formula & symmetry & theory & remark & volume per atom [Å3/atom] & expt. \\
\hline
B2AsSb & P-4m2, no. 115 & PET-OMat-S (machine-learned potential) & - & 16.2 & - \\
TiCo5 & R32, no. 155 & PBE & doubtful & 11.4 & - \\
SrCa2Hg3 & P-3m1, no. 164 & PBEsol & - & 27.3 & - \\
SiC3 & Cm & GFN1-xTB (tight binding) & - & 8.6 & - \\
WMo3Se6Te2 & Pm & SevenNet-l3i5+D3(BJ) (machine-learned potential) & - & 21.1 & - \\
Gd2Bi4O8ICl & I4/mmm, no. 139 & MACE-MPA-0 (machine-learned potential) & - & 18.5 & - \\
ordered Ta0.5Nb0.5N & Pc, no. 7 & AM05 & - & 10.7 & - \\
SnMgO2 & P4/nmm, no. 129 & PBE & - & 14.3 & - \\
MoAs2 & C2/m, no. 12 & PET-OMAD-S (machine-learned potential) & - & 16.5 & MoAs2 (C2): volume = 16.77 Å³/atom (diffraction) \\
Y2TaNbO8 & P2 & MACE-MPA-0 (machine-learned potential) & - & 12.7 & - \\
MgHgZn4O6 & Cm, no. 8 & SevenNet-l3i5 (machine-learned potential) & - & 13.3 & - \\
Sr3SnHfTiO9 & Amm2, no. 38 & MACE-MPA-0+D3(BJ) (machine-learned potential) & - & 13.2 & - \\
MoN & I4/mmm, no. 139 & PET-OMat-S (machine-learned potential) & - & 11.5 & MoN (P63mc): volume = 10.01 Å³/atom (diffraction) \\
MgCdI4 & C2/m & PBE+D3(BJ) & - & 34.6 & - \\
NaLiCr2F8 & Immm, no. 71 & MACE-MPA-0+D3(BJ) (machine-learned potential) & - & 12.3 & - \\
ordered Sc0.5Ga0.5N & P4/mmm, no. 123 & SevenNet-l3i5 (machine-learned potential) & - & 10.8 & - \\
Pb8TeSSe6 & P2/m, no. 10 & MACE-MPA-0 (machine-learned potential) & - & 30.5 & - \\
NaCl-type AlAs & - & r2SCAN & - & 18.2 & AlAs (F-43m): volume = 22.67 Å³/atom (diffraction) \\
HfZrO4 & Pc & PBEsol & - & 11.1 & - \\
PtSeTe & P3m1, no. 156 & PBE & - & 23.3 & - \\
Zn2HfSnO6 & P21/c, no. 14 & PBEsol & - & 11.1 & - \\
ordered Zr0.5Ti0.5H & Pm, no. 6 & PBE & - & 11.6 & - \\
GaB5Sb6 & Cm, no. 8 & PBE & - & 20.0 & - \\
Ga5P2As2Sb & Cm, no. 8 & PET-MAD-S 1.6 (machine-learned potential) & - & 22.8 & - \\